First-principles data

| Crystal | Space group | Case | Functional | Volume [Å³/atom] | experiment |
|---|---|---|---|---|---|
| orthorhombic ordered SrS0.25Se0.75 | Pmmm, No. 47 | - | PET-MAD-S 1.6+D3(BJ) (machine-learned potential) | 29.5 | - |
| L12 VRh3 | - | +1.5% uniaxial strain along [111] | rev-vdW-DF2 | 13.7 | unstrained VRh3 (Pm-3m): volume = 13.66 Å³/atom (diffraction) |